Calculated properties

At the r2SCAN level, lead silicide (Pb7Si) [P-43m, No. 215] shows an E_f of 0.25 eV per atom. According to PET-OMAD-S (machine-learned potential), magnesium mercury oxide (Mg4Hg3O7) [I4/mmm, No. 139] has a VRH shear modulus G of 25.58 GPa, a Hill-averaged Young's modulus of 71.34 GPa, an elastic tensor component C11 of 241.5 GPa, an elastic tensor component C12 of 102.7 GPa, an elastic tensor component C13 of 71.09 GPa and an elastic tensor component C33 of 119.9 GPa. According to PBEsol, TiSi2-type TiGe2 (+1% biaxial strain in the (100) plane) has a lowest optical-branch frequency at the BZ center (negative for an imaginary mode) of 94.45 cm-1. According to GW (G₀W₀@r2SCAN), CdAgPO4 [I-4, No. 82] has a theoretical lowest direct band-gap energy E_dir of 4.376 eV. At the r2SCAN level, FeB [Cmcm] (+6.75% shear strain between [100] and [001]) shows an average nearest-neighbor distance of 1.927 Å, a minimum distance from Fe to its nearest neighbors of 2.081 Å and a longest Fe–neighbour distance in the first coordination sphere of 2.215 Å. At the r2SCAN level, Cu2Rb2OSe [Amm2, No. 38] shows a ρ of 3.822 g cm⁻³, an average nearest-neighbor distance of 2.294 Å, an a-axis lattice constant of 4.980 Å, a lattice parameter b of 5.112 Å, a lattice constant c of 13.41 Å and a mean bond length between the O site and its 2 nearest neighbours of 1.825 Å. According to r2SCAN, potassium rubidium aluminum selenide (KRbAl2Se4) [Pm, No. 6] has a ρ of 3.005 g cm⁻³, an average nearest-neighbor distance of 2.643 Å, an a-axis lattice constant of 6.978 Å, a lattice parameter b of 6.077 Å, a lattice constant c of 7.247 Å and a conventional-cell β of 117.3 deg. At the r2SCAN level, GaMo2C MAX phase [P63/mmc, No. 194] (+2% biaxial strain in the (0001) plane, other dimensions held) shows a lowest optical-branch frequency at the BZ center (negative for an imaginary mode) of 75.77 cm-1. According to PBEsol, zinc-blende BP [F-43m, No. 216] (-1% uniaxial strain along [110]) has an atomic volume of 11.5 Å³ per atom. In experiments on unstrained BP (F-43m), the volume is 11.77 Å³/atom (diffraction). According to MACE-MPA-0 (machine-learned potential), ScRbGeCl6 [P312, No. 149] (remark: without LO-TO splitting) has a maximum zone-center phonon frequency (no LO-TO splitting) of 282 cm-1. According to LDA, intermetallic Mn3Pb [P4mm, No. 99] has a magnetic moment of 0.00 Bohr magnetons per atom. According to r2SCAN, intermetallic TaRuNiCu [I-4m2, No. 119] has a DOS within ~0.2 eV of EF of 0.530 states/eV per atom, an average Fermi velocity of 4.363 10⁵ m/s, a direction-averaged Drude plasma frequency of 4.836 eV, an ωp (basal plane) of 4.241 eV, an unscreened plasma frequency along c of 5.847 eV and an orientation-averaged ρλ product of 10.45 10⁻¹⁶ Ω m². At the LDA level, InGeBi [Cm, No. 8] shows an atomic volume of 24.5 Å³ per atom. According to vdW-DF-cx, intermetallic AgCu4Sn [F-43m, No. 216] has an atomic volume of 14.1 Å³ per atom. At the PBEsol level, V2Al3 [P4/m] shows a theoretical Eg of 0.00 eV. According to LDA, intermetallic CaAg2In [Fm-3m, No. 225] (at 6 GPa) has a lowest optical-branch frequency at the BZ center (negative for an imaginary mode) of 90.70 cm-1.